{"compound": "Ag₂HgGeTe₄", "space_group": "No. 121", "method": "HISS", "average volume per atom [Å3/atom]": 31.9}
{"compound": "Cu₂SnSTeSe", "space_group": "No. 4", "method": "PBEsol", "average volume per atom [Å3/atom]": 23.3}
{"compound": "Ti₂Pt", "space_group": "No. 139", "method": "PBEsol", "average volume per atom [Å3/atom]": 15.5}
{"compound": "LaCrSi₂", "space_group": "No. 63", "method": "PBEsol", "remark": "not the ground state", "average volume per atom [Å3/atom]": 18.3}
{"compound": "AlGaNAs", "space_group": "No. 26", "method": "PBEsol", "average volume per atom [Å3/atom]": 15.9}
{"compound": "ZrMgSi", "space_group": "No. 187", "method": "HISS", "average volume per atom [Å3/atom]": 18.2}
{"compound": "Na6In2As3P", "space_group": "Cm", "method": "PET-OMat-S (machine-learned potential)", "average volume per atom [Å3/atom]": 26.9}
{"compound": "RbVOBr2Cl2", "space_group": "C2", "method": "PET-OMat-S (machine-learned potential)", "remark": "doubtful: it relaxed to a cell whose proportions differ from the given one's by over 8%", "average volume per atom [Å3/atom]": 33.4}
{"compound": "In4SnSb", "space_group": "P4mm", "method": "vdW-DF", "average volume per atom [Å3/atom]": 32.7}
{"compound": "FrBiBr₆", "space_group": "No. 148", "system": "+1.5% biaxial strain in the (11-20) plane", "method": "r²SCAN", "average volume per atom [Å3/atom]": 38.2}
{"compound": "zinc tungstate (ZnWO₄)", "space_group": "No. 88", "method": "PET-OMat-S (machine-learned potential)", "average volume per atom [Å3/atom]": 11.7, "expt.": "ZnWO4 (P2/c): volume 11.07 Å³/atom (293 K, diffraction)"}
{"compound": "FeV", "space_group": "Pm-3m", "system": "-1% biaxial strain in the (001) plane", "method": "r²SCAN", "remark": "doubtful", "average volume per atom [Å3/atom]": 12.5, "expt.": "unstrained FeV (Pm-3m): volume 12.32 Å³/atom (diffraction)"}
{"compound": "ordered Mg₀.₈Zn₀.₂Se", "space_group": "No. 160", "system": "+3% uniaxial strain along [1-100]", "method": "r²SCAN", "average volume per atom [Å3/atom]": 25.8}
{"compound": "CaLaRu₂Sn₂", "space_group": "No. 99", "system": "+1.5% biaxial strain in the (001) plane", "method": "HSE12s", "average volume per atom [Å3/atom]": 24.8}
{"compound": "Sc₂SbBi", "space_group": "No. 194", "system": "at 2 GPa", "method": "vdW-DF3-opt1", "average volume per atom [Å3/atom]": 24.9}
{"compound": "CdZn2Se2Te", "space_group": "P3m1", "method": "r²SCAN", "average volume per atom [Å3/atom]": 26.6}
{"compound": "Ti₃ZnAl₂", "space_group": "No. 65", "method": "PBEsol", "average volume per atom [Å3/atom]": 15.4}
{"compound": "ordered Mg₀.₂Hg₀.₆Zn₀.₂S", "space_group": "No. 160", "method": "HSE12s+SOC", "average volume per atom [Å3/atom]": 23.8}
{"compound": "YIrCoSi₂", "space_group": "No. 119", "method": "optPBE-vdW", "average volume per atom [Å3/atom]": 15.9}
{"compound": "Sr₃SiO", "space_group": "No. 74", "method": "r²SCAN", "average volume per atom [Å3/atom]": 25.6, "expt.": "Sr3SiO (Pnma): volume 25.54 Å³/atom (diffraction)"}
{"compound": "HgScOSe", "space_group": "C2/m", "method": "WC", "average volume per atom [Å3/atom]": 18.2}
{"compound": "CoIrAg", "space_group": "No. 107", "method": "BEEF-vdW", "average volume per atom [Å3/atom]": 14.8}
{"compound": "ordered Hf₀.₅Zr₀.₅O", "space_group": "No. 150", "method": "HSE06", "average volume per atom [Å3/atom]": 12.6}
{"compound": "ordered Mg₀.₆Zn₀.₄O", "space_group": "No. 139", "system": "at 3 GPa", "method": "rigid-ion Morse (force field)", "average volume per atom [Å3/atom]": 9.2}
{"compound": "Ti4W", "space_group": "I4/m", "method": "GAM", "average volume per atom [Å3/atom]": 16.9}
{"compound": "Ti6Ga2C", "space_group": "P4/mmm", "system": "-2% uniaxial strain along [001]", "method": "HSE06", "average volume per atom [Å3/atom]": 14.9}
{"compound": "SrRhGe3", "space_group": "I4mm", "system": "at 5 GPa", "method": "SevenNet-0 (machine-learned potential)", "average volume per atom [Å3/atom]": 19.6}
{"compound": "CdSnAsSb", "space_group": "No. 160", "system": "+1.5% uniaxial strain along [0001]", "method": "OFR2", "average volume per atom [Å3/atom]": 31.2}
{"compound": "stannite-type Cu₂HgSnSe₄", "method": "HISS", "average volume per atom [Å3/atom]": 24.5, "expt.": "volume 24.25 Å³/atom (diffraction)"}
{"compound": "Ag₂HgGeS₂Te₂", "space_group": "No. 5", "method": "PBEsol+D3(BJ)", "average volume per atom [Å3/atom]": 25.0}
{"compound": "SnPt₂S₂Te₄", "space_group": "No. 12", "method": "r2SCAN+D3(BJ)", "average volume per atom [Å3/atom]": 24.9}
{"compound": "Sn2Ge3Si3", "space_group": "Pm", "method": "HSE06", "average volume per atom [Å3/atom]": 24.4}